Computed values

Task: estimate the r2SCAN meta-GGA result for LiErHg2 in Fm-3m.
Answer: energy of formation -0.50 eV/atom

Task: estimate the HSE06 hybrid DFT result for Be2Nb2O7 in P-1.
Answer: calculated least direct gap 4.44 eV, calculated band gap with spin-orbit coupling 4.15 eV, density 4.60 g/cm³ and energy above competing phases 43 meV/atom

Task: estimate the r2SCAN meta-GGA result for Tl₄PbBi₃ in P3m1.
Answer: energy of formation -0.02 eV/atom

Task: estimate the an independent-particle absorption spectrum (r2SCAN+rVV10, shifted to HSE06's gap) result for Na2BaNb4O8 in P63/mmc.
Answer: calculated height of the onset of absorption above the band gap 0.52 eV, birefringence at 589 nm 1.293 and refractive index at 589 nm 3.54

Task: estimate the r2SCAN meta-GGA result for a (101)-oriented surface of CaRhIr in P4₁22.
Answer: work function 2.62 eV

Q: What does r2SCAN meta-GGA give for β-zinc molybdenum oxide?
A: The calculated least direct gap is 2.57 eV.
In experiments on it, the band gap is 3.17 eV (powder, diffuse reflectance).

Task: estimate the r2SCAN meta-GGA result for Sr₂MgTeO₆ in R-3m.
Answer: electrons' distance to the next band at their edge 0.93 eV, holes' least distance to the next band, among the states near their edge 0.03 eV, hole mass in the lightest direction 1.91 mₑ, hole mass in the heaviest direction 4.38 mₑ, distance from the holes' edge to the other spin's 0.00 eV and holes' distance to the next band at their edge 0.16 eV

Task: estimate the BSE on r2SCAN result for Rb₄Hf₂(O₂)F₁₀ in Immm.
Answer: linear dichroism of the O K edge 18.02 Mb and depth of the O K edge's first peak under the conduction band by the Bethe-Salpeter equation 6.5 eV

Q: What does r2SCAN meta-GGA give for Tl₃MoF₆ in C2/m (remark: the magnetic order is undecided)?
A: The net moment is 0.30 μB/atom.

Q: What does r2SCAN, of the electrons alone, at long wavelengths give for BaAcScZrO6 in P1?
A: The birefringence is 0.025 and the refractive index is 2.121.

Q: What does HSE06 hybrid DFT give for AsP₇ in P3m1?
A: The energy of formation is 0.03 eV/atom.

Task: estimate the r2SCAN meta-GGA result for BaRh2Sb2 in I4/mmm.
Answer: calculated band gap 0.00 eV

Task: estimate the r2SCAN meta-GGA result for the (111) surface of YCoC2 in Amm2 (no spin).
Answer: surface energy 1.65 J/m2

Q: What does DD-RSH-CAM with spin-orbit coupling give for BeGaAsTe in Pmn2₁?
A: The calculated band gap is 2.16 eV.

Task: estimate the r2SCAN meta-GGA result for Zn₄Sn₃O₁₀ in P-1.
Answer: density 6.66 g/cm³, energy above competing phases 81 meV/atom and cohesive energy 4.27 eV/atom

Task: estimate the vdW-DF-cx result for iridium ditelluride in Pnnm.
Answer: density 10.28 g/cm³, energy above competing phases 83 meV/atom and states at Fermi level 0.86 per eV per atom
Experiment gives IrTe2 (P-3m1) a density of 10.3 g/cm³ (X-ray density).